First-principles data

At the HSE06, on the structure from r²SCAN+rVV10 level, tin monoxide (SnO) (No. 159) shows a high-frequency dielectric constant (HSE06) of 6.96.

According to HSE06, on the structure from r²SCAN, Ti6Sn7O26 (titanium tin oxide) (No. 113) has a high-frequency dielectric constant (HSE06) of 4.71.

According to HSE06, on the structure from r²SCAN, GdBiFe2O6 (gadolinium bismuth iron oxide) (No. 31) has a high-frequency dielectric constant (HSE06) of 6.01.

According to HSE06, on the structure from r²SCAN+rVV10, lithium vanadium disulfide (LiVS2) (No. 194) has a high-frequency dielectric constant (HSE06) of 9.95.

At the HSE06, on the structure from r²SCAN level, Ruddlesden–Popper Sr3Ti2O7 (I4/mmm) shows a high-frequency dielectric constant (HSE06) of 4.51. As measured, it has an electronic permittivity of 4.7 (powder, infrared reflectivity fit).

At the HSE06, on the structure from r²SCAN level, V2O3(SeO3)2 (P21/c) shows a high-frequency dielectric constant (HSE06) of 4.14.

According to HSE06, on the structure from r²SCAN, SiBC2 (No. 216) has a high-frequency dielectric constant (HSE06) of 4.47.

At the HSE06, on the structure from r²SCAN level, ordered Mg0.25Cd0.25Zn0.5As (No. 4) shows a high-frequency dielectric constant (HSE06) of 14.05.

According to HSE06, on the structure from r²SCAN, Ca2Zr3O8 (calcium zirconium oxide) (No. 12) has a high-frequency dielectric constant (HSE06) of 3.52.

At the HSE06, on the structure from r²SCAN level, KNa3Li4(O2)4 (P-3m1) shows a high-frequency dielectric constant (HSE06) of 2.43.

At the HSE06, on the structure from r²SCAN+U level, ilmenite-type NiMnO3 (R-3) shows a high-frequency dielectric constant (HSE06) of 6.47.

According to HSE06, on the structure from r²SCAN+rVV10, bismuth pyrotitanate (Bi2Ti2O7) (No. 122) has a high-frequency dielectric constant (HSE06) of 6.19.